DFT results

* SSe3TiZr (Pm, no. 6): hybrid DFT (HSE06) calculated min. direct gap 0.776 eV
* Ag3Sn5 (Pmmm): PET-MAD-S 1.6 (machine-learned potential) arithmetic mean of the Voigt and Reuss shear moduli 9.23 GPa, VRH-averaged elastic modulus E 26.24 GPa, Poisson's ratio (Hill) 0.421, aggregate compressional wave velocity VP 2.865 km s⁻¹, isotropic aggregate VS 1.057 km s⁻¹, Debye temperature (elastic) 125.5 K
* Ti2Pt6B (titanium platinum boride) (Fm-3m, no. 225): DFT (PBEsol) mean atomic volume 14 Å³/atom
* NiTi intermetallic (P31m, no. 157), uniaxial strain ε = -2% along [0001]: EAM (force field) (remark: doubtful) mean atomic volume 14 Å³/atom; vs experiment: unstrained NiTi (P21/m): volume = 13.70 Å³/atom (diffraction)
* CS2 (carbon disulfide) (Pa-3, no. 205), biaxial ε∥ = +1.6%, (001) plane: r2SCAN+D3(BJ) calculated min. direct gap 3.506 eV
* Ag6CdGa intermetallic (P4/mmm, no. 123): DFT (r2SCAN) (remark: doubtful: the k-mesh, or the interpolation on it, may be too coarse) a-axis length 4.153 Å, unit-cell parameter c 8.080 Å
* TiNb4Mo (F-43m): DFT (PBEsol) (remark: without LO-TO splitting) maximum zone-center phonon frequency (no LO-TO splitting) 363 cm-1
* KNaTl2Cl8 (potassium sodium thallium chloride) (I-4, no. 82), uniaxial strain ε = -3% along [100]: hybrid DFT (HSE06) calculated electronic band gap 3.4 eV
* fcc ruthenium, biaxial ε∥ = +0.5%, (111) plane: EAM (force field) mean atomic volume 14 Å³/atom; vs experiment: unstrained Ru (P63/mmc): volume = 13.57 Å³/atom (diffraction)
* LuScNb2Si2 (lutetium scandium niobium silicide) (Ima2, no. 46): DFT (r2SCAN) mean atomic volume 19 Å³/atom
* MgAgAlSe3 (Cm): DFT (r2SCAN) electron band mass 0.19 m_0
* PbSnS2 (Amm2): DFT (r2SCAN) direction-averaged hole mass mh (harmonic mean) 0.213 m_0
* Cd2Hg3S2Te3 (Cm, no. 8): DFT (PBEsol) mean atomic volume 30 Å³/atom
* SrSbS4 (P-1), +3% biaxial strain in the (001) plane: DFT (r2SCAN) (remark: doubtful) direction-averaged hole mass mh (harmonic mean) 1.543 m_0
* HfZrNb2N4 (P3m1): mBEEF average DOS within approximately ±0.2 eV of the Fermi level 0.297 states/eV per atom
* AlBa3FO4 (I4/mcm, no. 140): hybrid DFT (HSE06) mean atomic volume 17 Å³/atom